{"compound": "Cd4O2Rb4S3Se", "space_group": "No. 1", "method": "HSE", "V/N [Å3/atom]": 26.3}
{"compound": "MoReS6Ti", "system": "neutral molybdenum antisite on the sulfur site (next to 1 Re and 2 Ti) in a sheet, 27-site supercell", "method": "TASK", "N(E) within ~0.4 eV of EF [states/eV per atom]": 0.116}
{"compound": "Al7Cu2LaY2", "space_group": "No. 12", "system": "neutral native copper interstitial, pure-element reservoirs, 36-atom supercell", "method": "HSE", "remark": "doubtful: it includes the strain energy of another functional's geometry", "ΔEf [eV]": 2.45}
{"compound": "NiPt14V", "space_group": "No. 123", "system": "neutral hydrogen interstitial, pure-element reservoirs, 32-atom supercell", "method": "BLYP", "remark": "doubtful: it includes the strain energy of another functional's geometry", "ΔEf [eV]": 1.12}
{"compound": "Hf2LaZn9", "space_group": "No. 166", "system": "neutral vacant zinc site (site 2 of 3), pure-element reservoirs, 36-atom supercell", "method": "GGA-PBEsol", "ΔEf [eV]": 0.85}
{"compound": "Au5HfZn4", "space_group": "No. 123", "method": "HSE12", "N(E) within ~0.2 eV of EF [states/eV per atom]": 0.281}
{"compound": "Ga5Al3P5As3", "space_group": "P1", "system": "neutral Ga vacancy (site 2 of 5), 32-atom cell, from the pure elements", "method": "r²SCAN", "ΔEf [eV]": 2.87}
{"compound": "IrLa2Ni3Sn4", "space_group": "No. 115", "system": "neutral vacant tin site (site 1 of 3), 30-site supercell", "method": "BEEF-vdW", "N(E) within ~0.4 eV of EF [states/eV per atom]": 0.761}
{"compound": "MgNi", "space_group": "No. 194", "system": "(10-10) facet, 12.9 Å thin film", "method": "GGA-PBEsol", "N(E) within ~0.2 eV of EF [states/eV per atom]": 0.636}
{"compound": "Co4Cu3Ni", "space_group": "No. 166", "method": "LDA", "N(E) within ~0.4 eV of EF [states/eV per atom]": 1.209, "spin polarization near the Fermi level [%]": -63.47, "largest atomic spin magnetic moment [μ_B]": 1.535}
{"compound": "V2MoCr", "space_group": "P4/mmm", "system": "(110) surface, 6.3 Å film", "method": "HSE", "work function Φ [eV]": 4.80}
{"compound": "HfZrAsP", "space_group": "P-6m2", "system": "(11-20) surface, 9.2 Å film", "method": "GGA-PBEsol", "work function Φ [eV]": 3.97}
{"compound": "Se2SnZn", "space_group": "No. 186", "system": "free-standing 2D crystal, layer count 2", "method": "r²SCAN", "remark": "doubtful", "electron affinity (EA) [eV]": 5.70}
{"compound": "BiCa2O7Sb", "space_group": "No. 74", "method": "r²SCAN", "remark": "doubtful", "mh* (harmonic average over directions) [m_0]": 1.877}
{"compound": "Al4CO4", "space_group": "Cmc21", "system": "Cl substituting for C, 1 in 4", "method": "r2SCAN+D3(BJ)", "ΔE_sub [eV]": 3.21}
{"compound": "Br2Cl4Cs2S", "space_group": "No. 139", "method": "HSE", "V/N [Å3/atom]": 33.4}
{"compound": "Ag6Al", "space_group": "No. 139", "system": "(101) facet, 8.7 Å thin film", "method": "r²SCAN", "work function Φ [eV]": 4.14}
{"compound": "IrPtSi4", "space_group": "No. 70", "system": "substitutional gallium impurity at the silicon site, 1 out of 16", "method": "BEEF-vdW", "remark": "doubtful: it includes the strain energy of another functional's geometry", "ΔE_sub [eV]": 0.02}
{"compound": "CoFe2Ge", "space_group": "No. 216", "system": "(110) facet, 6.0 Å thin film", "method": "LDA", "N(E) within ~0.2 eV of EF [states/eV per atom]": 0.963, "spin polarization near the Fermi level [%]": -35.96, "largest atomic spin magnetic moment [μ_B]": 2.566}
{"compound": "BaEr2NiO5", "space_group": "No. 71", "method": "v2-sregTM", "N(E) within ~0.2 eV of EF [states/eV per atom]": 0.600, "spin polarization near the Fermi level [%]": -75.77, "largest atomic spin magnetic moment [μ_B]": 2.933, "observed": "ordered moment 7.9 μB (for Er, 4 K, neutron powder diffraction)"}
{"compound": "MoNNb", "space_group": "No. 129", "system": "(110) facet, 8.7 Å thin film", "method": "PET-OMAD-S (machine-learned potential)", "specific surface energy [J/m^2]": 2.18}
{"compound": "β-FeO4S", "system": "substitutional lithium impurity at the iron site, 1 out of 8", "method": "r2SCAN+rVV10", "net spin magnetic moment per cell [μ_B]": 29, "largest atomic spin magnetic moment [μ_B]": 3.649}
{"compound": "CHf2Zn", "space_group": "No. 166", "system": "neutral vacant carbon site, pure-element reservoirs, 28-atom supercell", "method": "r2SCAN-L", "remark": "doubtful: it includes the strain energy of another functional's geometry", "ΔEf [eV]": 3.16}
{"compound": "B4DyW", "space_group": "No. 55", "system": "(010) facet, 5.8 Å thin film", "method": "MACE-MPA-0 (machine-learned potential)", "specific surface energy [J/m^2]": 2.29}